Simulation summary

| Formula | Space group | Case | Functional | Remark | Result | experimental value |
|---|---|---|---|---|---|---|
| Zn4BeSe5 | I-4 | - | SCAN | doubtful: it includes the strain energy of another functional's geometry | formation enthalpy -0.80 eV atom⁻¹ | - |
| Sn2OFBr | Cmme | sheared by +3.6% between the [010] and [001] axes | DFT (PBEsol) | without LO-TO splitting | highest-frequency Γ mode without LO–TO splitting 417 1/cm | - |
| CdLi2I4 | I-42m | - | DFT (PBEsol) | - | B0 10 GPa | - |
| AlGa3PAs3 | P3m1 | (0001) in-plane biaxial strain of +1% | GFN1-xTB (tight binding) | - | strain energy Es 1.789 meV/atom; mean in-plane stress (negative in compression) 1.239 GPa | - |
| CaGaAlS4 | P4/nbm | - | DFT (PBEsol) | - | average electron effective mass 0.36 mₑ | - |
| Ga3B2As5 | Imm2 | - | r2SCAN meta-GGA | - | calculated direct band gap 0.985 eV | - |
| AuCaSb | P6_3mc | - | SevenNet-l3i5 (machine-learned potential) | without LO-TO splitting | highest-frequency Γ mode without LO–TO splitting 157 1/cm | - |
| ReAlPb | P4/nmm | - | LAK | - | mean density of states in a window of roughly ±0.2 eV centred on EF 0.536 states/eV per atom | - |
| ZnTi | P4/nmm | fixed TiAg cell | DFT (PBEsol) | without LO-TO splitting | highest-frequency Γ mode without LO–TO splitting 231 1/cm | - |
| LaCu2Zn2 | I4/mmm | +2% biaxial strain in the (110) plane | PET-OMAD-S (machine-learned potential) | - | lowest ω_opt(Γ) (< 0 if imaginary) 87.24 1/cm | - |
| MgBa2B2O6 | R-3m | - | AM05 | - | calculated direct band gap 4.872 eV | - |
| CsIF6 | R-3 | (10-10) in-plane biaxial strain of +1% | r2SCAN meta-GGA | - | volume 19.2 Å³ per atom | - |
| PdTi2B2 | Cmmm | - | SevenNet-0 (machine-learned potential) | doubtful: it relaxed to a cell whose proportions differ from the given one's by over 8% | formation enthalpy -0.85 eV atom⁻¹ | - |
| PtSiGe | Pmn2_1 | - | MACE-MPA-0 (machine-learned potential) | - | B0 130 GPa | - |
| HfK2TeO6 | Fm-3m | ε_[001] = +1.2%, uniaxial | B3PW91 | - | calculated Eg 4.39 eV | - |
| TiCdSO6 | P312 | - | r2SCAN meta-GGA | without LO-TO splitting | highest-frequency Γ mode without LO–TO splitting 762 1/cm | - |
| Pb2SiGe3 | P3m1 | - | r2SCAN meta-GGA | - | mean density of states in a window of roughly ±0.4 eV centred on EF 0.129 states/eV per atom | - |
| r-BN | R3m | ε_[11-20] = +2%, uniaxial | r²SCAN+rVV10 | without LO-TO splitting | highest-frequency Γ mode without LO–TO splitting 1338 1/cm | unstrained BN (rhombohedral, ABC stacking, R3m): highest zone-centre phonon = 1366 cm⁻¹ (powder, Raman spectroscopy) |
| Fr6Te2SeS | P3 | - | PET-MAD-S 1.6 (machine-learned potential) | - | lowest ω_opt(Γ) (< 0 if imaginary) 22.70 1/cm | - |
| V2Se5 | C2/c | - | HSE12s | - | net magnetic moment μ 0.57 μB per atom | - |
| alpha-NSe | - | at 2 GPa | HSE06+D3(BJ) | - | lowest ω_opt(Γ) (< 0 if imaginary) 46.38 1/cm | - |
| AlAgAuY | Imm2 | - | DFT (PBEsol) | - | volume 19.1 Å³ per atom | - |
| BeZn4S3Te2 | R3m | +1% biaxial strain in the (10-10) plane | r²SCAN+D3(BJ)-ATM | - | calculated direct band gap 0.848 eV | - |
| LiYCaS3 | C2/m | - | r2SCAN meta-GGA | - | average electron effective mass 0.42 mₑ | - |